First-principles data

* TmOs$_2$Si$_2$ (I4/mmm), (001) surface: RPA, on RPBE's structures CO adsorption energy (RPA) -0.51 eV
* ZnSiO3 (Ibam): HSE06 net magnetic moment μ 0.00 μ_B/atom
* Zr2Cu2Si3 (Cmcm), (041) surface: r2SCAN γ$_{surf}$ 1.59 J m⁻²
* ZnGaAsS (R3m), nickel substituting for gallium: r2SCAN, against HSE06's band edges acceptor ionisation energy (E$_A$ − E$_V$) 0.58 eV, depth ΔE of the deepest defect level from the closer of E$_c$ and E$_v$ 0.58 eV
* Rb2TiO3 (Cmce): r2SCAN Fröhlich α$_e$ 7.73, high-frequency dielectric constant ε$_∞$ used in the polaron model 2.85, static dielectric constant ε$_0$ in the Fröhlich polaron model 7.8, average energy of the polar LO modes 38 meV
* SrSiN2 (P21/c): r2SCAN shear modulus μ 39 GPa, elastic modulus 104 GPa
* LiGd (P4/nmm): r2SCAN volume 27.2 Å³ per atom
* ordered Cd$_{0.75}$Zn$_{0.25}$Se (P$\bar{4}$3m): r2SCAN+rVV10 degree of elongation of the equilibrium particle shape 1, particle flatness (Wulff model) 1, area fraction of the dominant facet family in the Wulff shape 96 %, mean surface energy of the equilibrium morphology 0.487 J m⁻², formation energy of a 5 nm nanoparticle -0.636 eV per atom, equilibrium morphology sphericity 0.92
* FeW7S16 (Cm), no spin: HSE06+D3 volume 16.6 Å³ per atom
* α′-Ga$_2$S$_3$ (Cc): r2SCAN calculated energy gap 2.44 eV; vs observed: band gap 3.05 eV (monoclinic, single crystal, 300 K, thermoreflectance)
* Al2Si2O7 (C2/c): r2SCAN energy of the self-trapped hole level above the valence band maximum 2.47 eV, self-trapping energy E$_{ST}$ of a hole 0.95 eV, STH level depth on oxygen 2.47 eV
* γ-MnP$_4$, (110) surface, ISPIN = 1: r2SCAN (remark: may be polar) γ$_{surf}$ 1.39 J m⁻²